First-principles data

Task: estimate the revPBE+D3 result for K3SmAs2S8 (C2/c).
Answer: a-axis length 10.290 Å, unit-cell parameter b 18.296 Å, length of lattice vector c 8.789 Å and β angle 116.61 deg

Measurements on WCaO4 (I41/a) find a = 5.24, c = 11.38 Å (scheelite).
Q: What does BLYP give for scheelite WCaO4?
A: The a-axis length is 5.361 Å and the length of lattice vector c is 11.680 Å.

When Ba3GeS5 (Pnma) is measured, a = 12.053, b = 9.55, c = 8.598 Å (296 K, diffraction, on the paper's own axes).
Q: What does optB88-vdW give for orthorhombic Ba3GeS5 (Pnma)?
A: The a-axis length is 12.025 Å, the unit-cell parameter b is 9.589 Å and the length of lattice vector c is 8.643 Å.